DFT results

sinoite (Si₂N₂O), (010) surface, d_slab = 8.2 Å; DFT-LDA; ionization energy: 6.78 eV
GaAl₃PSb₂As in Pm, antimony-site germanium (Ge_{Sb}) (next to 4 Al), substitution level 1/8; r²SCAN; lattice constant a: 6.810 Å; lattice constant b: 4.075 Å; lattice constant c: 7.161 Å; mean distance from the doped site to its 4 nearest neighbours: 2.470 Å; change in volume per atom: -1.447 %
Ta2C in R-3m, (11-20) surface, 7.7 Å film; SevenNet-0 (machine-learned potential); surface energy: 3.06 J/m2
BiAsO₄ in P2₁/c; mBJ; calculated widest gap near the Fermi level: 4.759 eV; calculated gap between filled and empty levels: 4.759 eV
In3Al3PAs5 in Pmm2, neutral As-on-In antisite (site 2 of 3), 24-atom cell, from the pure elements; PBE+D3 (remark: doubtful: it includes the strain energy of another functional's geometry); defect formation energy: 1.55 eV
Hf₃S₅Se in Cm, 2D slab, number of layers: 2; PBE+D3(BJ); calculated band gap: 0.87 eV; vs expt.: bulk Hf3S5Se (alloy, P-3m1): band gap = 1.73 eV (300 K, optical absorption edge)
LuAl₃ in P6₃/mmc; r²SCAN; density of states within about 0.4 eV of the Fermi level: 0.332 states/eV per atom
CoNiSi₄ in P4/mmm, nickel-site gold (Au_{Ni}), substitution level 1/4; r²SCAN+rVV10 (remark: doubtful: it includes the strain energy of another functional's geometry); substitution energy: 2.53 eV
SnSSe in P3m1; optB88-vdW; volume: 25.6 Å³/atom
K(111) in Im3̄m, d_slab = 10.6 Å; GGA-PBE; mean distance to the nearest neighbour: 4.469 Å; distance between the film's outermost nuclei: 9.076 Å; shortest distance between two atoms: 4.417 Å
ZnAl₂O₄ spinel in Fd3̄m; HSE06@PBE; calculated widest gap near the Fermi level: 5.997 eV; calculated gap between filled and empty levels: 5.997 eV
WC-type NbN in P-6m2, under +0.75% of biaxial strain in the (0001) plane; WC; density of states within about 0.4 eV of the Fermi level: 0.139 states/eV per atom
delta-WN in P-6m2, C substituting for N, 1 in 18; DFT-LDA; density of states within about 0.4 eV of the Fermi level: 0.477 states/eV per atom
NiClI in R3m, 2D slab, number of layers: 2; DFT-LDA; net moment: 0.00 μB/atom
K2MnS2 in Ibam, As substituting for S, 25% As; r²SCAN (remark: not the ground state); lattice constant a: 6.973 Å; lattice constant b: 12.82 Å; lattice constant c: 6.322 Å; mean distance from the doped site to its 2 nearest neighbours: 2.484 Å; change in volume per atom: 3.399 %
YSeH in P-6m2, (11-20) surface, 7.6 Å film; GGA-PBEsol; ionization energy: 4.93 eV
Mg₂BVO₆ in R3, neutral fluorine interstitial (Fᵢ), 40-atom simulation cell, with respect to the elemental phases; GGA-PBEsol; defect formation energy: 0.39 eV
corundum-type Ga₂O₃; SevenNet-l3i5 (machine-learned potential); volume: 10.1 Å³/atom; vs expt.: Ga2O3 (C2/m): volume = 10.44 Å³/atom (273 K, diffraction)
MnFe₃ in P4/mmm; vdW-DF-cx; density of states within about 0.4 eV of the Fermi level: 1.188 states/eV per atom; spin polarisation near the Fermi level: 46.97 %; largest spin moment on one atom: 2.069 μB
BiSi₂NbO₈(100) in I4̄m2, d_slab = 6.8 Å; GGA-PBE; calculated smallest direct gap: 2.279 eV
NiFe(100) in C2/m, d_slab = 16.2 Å; GGA-PBEsol; mean distance to the nearest neighbour: 2.446 Å; distance between the film's outermost nuclei: 14.18 Å; shortest distance between two atoms: 2.419 Å
Na2CoGaO4 in C2/m, (010) surface, 4.4 Å film; r²SCAN+rVV10; ionization energy: 3.63 eV
rhombohedral Al₄C₃; SevenNet-l3i5 (machine-learned potential); energy of formation: -0.16 eV/atom; vs expt.: formation enthalpy = -207.3 kJ/mol, or -0.3069 eV/atom (298 K, solution calorimetry in hydrochloric acid)
Mg₃ZnO₄(112̄0) in R3̄m, d_slab = 6.0 Å; r²SCAN; ionization energy: 4.95 eV
MnGeO3 in R3c, neutral Mn-on-Ge antisite, 40-atom cell; GGA-PBE; net spin moment of the cell: 3 μB; largest spin moment on one atom: 3.936 μB
CuAu-ordered GaAlN2 in P-4m2, neutral Ga-on-Al antisite, 32-atom cell, from the pure elements; PET-OMat-S (machine-learned potential); defect formation energy: 1.87 eV
MgCdSSe in P3m1, neutral selenium antisite on the sulfur site (Se_{S}), 36-atom simulation cell, with respect to the elemental phases; r²SCAN; defect formation energy: 0.26 eV
NiB, (001) film, about 9 Å thick, with C for the outermost B; DFT-LDA; density of states within about 0.2 eV of the Fermi level: 0.516 states/eV per atom
Au₂O in the cuprite structure, neutral gold vacancy (V_{Au}), Au-rich limit, 24-atom supercell; SevenNet-0 (machine-learned potential); defect formation energy: -0.12 eV
Zn₅Se₄Te(100) in I4̄m2, d_slab = 8.1 Å; HSEsol; electron affinity: 3.38 eV
AgSe in C2/c, (010) surface, 4.1 Å film; GGA-PBE (remark: doubtful: it includes the strain energy of another functional's geometry); surface energy: 0.54 J/m2
Fe₂Ni(101̄1) in P3̄m1, d_slab = 9.9 Å; MACE-MPA-0 (machine-learned potential); surface energy: 2.41 J/m2